Calculated properties

DFT-r2SCAN predicts that Mn2O8TeZn2 (C2/m, No. 12) has a cell volume per atom of 12 A^3/atom.

DFT-r2SCAN predicts that GaIrMgNi (F-43m, No. 216) has a cell volume per atom of 13 A^3/atom.

DFT-r2SCAN predicts that BaH6IrNa (F-43m, No. 216) has a cell volume per atom of 13 A^3/atom.

When K3FeO4 (Pnma) is measured, the volume is 17.15 Å³/atom (diffraction). DFT-r2SCAN gives K3FeO4 (Pnma) a cell volume per atom of 17 A^3/atom.

DFT-HSE06 gives AgAsZn (F-43m, No. 216) a cell volume per atom of 20 A^3/atom.

DFT-HSE06 gives Cs3RbO2 (R3m) a cell volume per atom of 36 A^3/atom.

Measurements on O7Sc2Si2 (C2/m) find a volume of 11.47 Å³/atom (diffraction). r²SCAN0 predicts that thortveitite-type O7Sc2Si2 has a cell volume per atom of 11 A^3/atom.

DFT-r2SCAN predicts that LiCaN (Pnma) has a cell volume per atom of 14 A^3/atom.

r²SCAN+rVV10 gives Fe2KP2 (I4/mmm, No. 139) a cell volume per atom of 19 A^3/atom.

As measured, PbWO4 (I41/a) has a volume of 15.28 Å³/atom (diffraction). DFT-PBE predicts that PbWO4 (P3121) has a cell volume per atom of 22 A^3/atom.

When Na2CO3 (C2/m) is measured, the volume is 11.52 Å³/atom (diffraction). DFT-r2SCAN gives Na2CO3 (C2/m) a cell volume per atom of 11 A^3/atom.

DFT-r2SCAN gives GeO4PbSr (P2_12_12_1, No. 19) a cell volume per atom of 16 A^3/atom.